Calculated properties

r²SCAN run on Co6Zn2CN [P4/mmm] (remark: the magnetic order is undecided) finished: net spin moment = 0.6 μB/atom
r²SCAN run on BiRuS(1 0 0) surface [Pc, monoclinic] (remark: may be polar) finished: surface formation energy = 0.8 J/m2
r²SCAN run on LiRh3O6 [Cm] finished: ΔHf = -1.1 eV atom⁻¹
r²SCAN+U run on Fe8TiO14 [R3] finished: ΔHf = -1.9 eV atom⁻¹
r²SCAN+rVV10 run on La7BiO12 [Pa-3] finished: shear modulus = 41 GPa, Young's modulus (Y) = 110 GPa
r²SCAN+rVV10 run on BaLa3SbTe3 [P6_3mc, hexagonal] finished: ΔHf = -1.8 eV atom⁻¹
r²SCAN+rVV10 run on CaSn2Sb2 [R-3m, rhombohedral] finished: mean atomic volume = 30 Å3/atom
LDA run on SmNi4P2 [Pnnm, orthorhombic] finished: mean atomic volume = 13 Å3/atom [expt.: volume 13.60 Å³/atom (diffraction)]
r²SCAN run on ZnGaIr4Te4 [P-3m1, trigonal] finished: ΔHf = -0.1 eV atom⁻¹
r²SCAN run on CdIn32Sn8S31 [P1, triclinic] finished: ρ_calc = 4.83 g/cm³, formation energy ΔEcp relative to the most competing phases = 18 meV/atom, atomisation energy per atom = 3.34 eV atom⁻¹
r²SCAN run on TlPt2Se3 [P-3m1] finished: net spin moment = 0.0 μB/atom
r²SCAN run on W2Pt2C(0001) surface [P6_3/mmc, hexagonal] finished: surface formation energy = 1.7 J/m2
r²SCAN run on NiPt2Bi3 [P6_3/mmc, hexagonal] finished: ΔHf = -0.2 eV atom⁻¹
HSE06 run on CaMgZr12O26 [R-3, rhombohedral] finished: calculated direct band gap = 5.41 eV
G0W0 from r²SCAN run on MgCN2 [R-3m] finished: calculated G₀W₀ quasiparticle band gap = 6.75 eV
HSE06 run on InO(OH) [Pmn2_1, orthorhombic] finished: ΔHf = -1.4 eV atom⁻¹